[HSE06@PBE] PbZrO3 (lead zirconate) (P4mm, tetragonal): theoretical electronic band gap = 3.2 eV
[GW (G₀W₀@PBE)] Cu2GaScO4 (P-3m1): theoretical electronic band gap = 2.2 eV
[r2SCAN0] Cd2YNbO6 (Fm-3m, cubic): theoretical electronic band gap = 1.6 eV
[GGA-PBE] Sc2BiFeO6 (Cm, monoclinic): theoretical electronic band gap = 1.3 eV
[HSE06@PBE] NaSbO2 (sodium antimonite) (P4mm, tetragonal), (110) in-plane biaxial strain of +2%, no out-of-plane cell relaxation: theoretical electronic band gap = 1.6 eV
[PW91] Fe2CoPt5 (P4/mmm, tetragonal), at the lattice parameters of Fe2CoNi5: theoretical electronic band gap = 0.0 eV
[DFT-LDA] Ge2As2Te5 (P-3m1, trigonal), (0001)-plane biaxial strain: +2%: theoretical electronic band gap = 0.1 eV
[DFT-LDA] Sn3Si3C4Ge2 (P3m1, trigonal): theoretical electronic band gap = 0.0 eV
[GGA-PBEsol] SiO2 (silica) (Ima2, orthorhombic), (001)-plane biaxial strain: -1%: theoretical electronic band gap = 5.7 eV [experiment: unstrained SiO2 (quartz, P3121): band gap 9.0 eV (approximate)]
[revTPSS] wurtzite indium phosphide: theoretical electronic band gap = 0.9 eV [experiment: InP (P63mc): band gap 1.42 eV (nanostructure, 300 K, photoluminescence)]
[GW (G₀W₀@PBE)] LiInO2 (lithium indium oxide) (R-3m, rhombohedral): theoretical electronic band gap = 3.9 eV [experiment: LiInO2 (I41/amd): optical gap 4.0 eV (from a Tauc plot, at an unstated temperature, by diffuse reflectance, on a powder)]
[r²SCAN] RbNaLi2Cl6 (Pmm2, orthorhombic): theoretical electronic band gap = 0.0 eV
[HSE06@PBE] Sr2ZrHfO6 (P4mm, tetragonal): theoretical electronic band gap = 5.4 eV
[GGA-PBEsol] TiVO4 (Pnc2), -3% uniaxial strain along [001], other dimensions held: theoretical electronic band gap = 0.0 eV
[GGA-PBE] CdZn5S5Te (P3m1, trigonal): theoretical electronic band gap = 0.0 eV
[SCAN] Hf2TiSnS8, sheet, uniaxial strain ε_yy = +1.5%, y in-plane and ⊥ shortest lattice vector: theoretical electronic band gap = 0.9 eV
[PBE+D3(BJ)] In2SeS (Cm, monoclinic), Cm-ordered, unlike-pair fraction 39%: theoretical electronic band gap = 0.5 eV
[HSE] CoMgCr4O8 (F-43m, cubic) (remark: not the ground state): theoretical electronic band gap = 4.2 eV
[HSE06@PBE] Ge3N4 (germanium nitride) (I-43d, cubic), uniaxial strain ε = +2.4% along [110]: theoretical electronic band gap = 3.1 eV
[r²SCAN] HfTa2WC4 (R3m, rhombohedral), (0001)-plane biaxial strain: -3%: theoretical electronic band gap = 0.0 eV
[HSE06@PBE] Ga3AlAs3Sb (Cm), +1.6% uniaxial strain along [001], other dimensions held: theoretical electronic band gap = 0.9 eV
[DFT-LDA] BaSr2Ti3O9 (P4/mmm, tetragonal), uniaxial strain ∥ [110]: +3%, transverse dimensions constant: theoretical electronic band gap = 1.6 eV
[HSE06@PBE] HfSnGe2O8 (Cmm2, orthorhombic): theoretical electronic band gap = 3.6 eV
[revPBE] CoCuAl2 (P4/mmm, tetragonal), under 5 GPa: theoretical electronic band gap = 0.0 eV